Calculated properties

Compound & Space group & System & Method & Remark & Result & expt. \\
\hline
hexagonal KSrSb & P63/mmc, No. 194 & - & PBEsol+D3 & - & E_f -0.83 eV atom⁻¹ & - \\
BaMgF2 & R-3m & - & LDA & - & bulk modulus B 57 GPa & - \\
trigonal SrSiTaVO8 & P3, No. 143 & - & mBEEF & - & average volume per atom 14.2 Å^3/atom & - \\
orthorhombic Hf2TiCrN4 & Imma, No. 74 & - & r²SCAN & - & magnetic moment 0.26 Bohr magnetons per atom & - \\
alpha2-trititanium aluminide & - & - & MACE-MPA-0+D3(BJ) (machine-learned potential) & - & E_f -0.30 eV atom⁻¹ & formation enthalpy -96 kJ/mol \\
MgPd4O8 & R-3m & +2.4% shear strain between [11-20] and [1-100] & MS-PBEl & doubtful: the cells may differ in a second way, such as a distortion that only some of them made, so their differences needn't come from the stated change & electronic density of states near the Fermi level (within about 0.4 eV) 0.454 states/eV per atom & - \\
CdMnSi & P4/nmm & on the lattice of MgMnSi & HSE & - & calculated band gap E_g 0.00 eV & - \\
orthorhombic Ru3Al2Si & Cmmm, No. 65 & (100)-plane biaxial strain: +4.5% & GGA-PBEsol & - & average volume per atom 13.6 Å^3/atom & - \\
Bi2Te3-type In2Te3 & R-3m & +2.25% uniaxial strain along [11-20], other dimensions held & rVV10 & - & electronic density of states near the Fermi level (within about 0.2 eV) 0.322 states/eV per atom; E_strained − E_unstrained 3.257 meV/atom; tension-positive uniaxial stress 1.391 GPa & - \\
trigonal ordered Ba1.5Ca0.5SnO4 & P-3m1, No. 164 & - & MACE-MPA-0 (machine-learned potential) & without LO-TO splitting & highest-frequency Γ mode without LO–TO splitting 719 1/cm & - \\
tetragonal Ca3In2O6 & I4/mmm, No. 139 & external pressure of 3 GPa & PET-MAD-S 1.6 (machine-learned potential) & - & average volume per atom 14.1 Å^3/atom & - \\
tetragonal TiRh4Al5 & P4/mmm, No. 123 & (001)-plane biaxial strain: -1.5% & WC & - & electronic density of states near the Fermi level (within about 0.2 eV) 0.326 states/eV per atom & - \\
trigonal VFeGaC & P-3m1, No. 164 & - & MACE-MPA-0 (machine-learned potential) & - & E_f -0.25 eV atom⁻¹ & - \\
rhombohedral RbFeF6 & R-3, No. 148 & - & PET-OMat-S (machine-learned potential) & without LO-TO splitting & highest-frequency Γ mode without LO–TO splitting 611 1/cm & - \\
monoclinic ordered LiSrAs0.75P0.25 & Pm, No. 6 & external pressure of 3 GPa & HSE & - & unit-cell parameter a 7.443 angstrom; b-axis length 4.420 angstrom; unit cell dimension c 7.777 angstrom; ρ 4.115 g/cm^3; average nearest-neighbor distance 2.754 angstrom; distance from arsenic to the closest atom in its first coordination shell 2.613 angstrom & - \\
orthorhombic ZrPd6Ga & Cmmm, No. 65 & P4/mmm-type ordering & r²SCAN & - & electronic density of states near the Fermi level (within about 0.4 eV) 0.381 states/eV per atom & - \\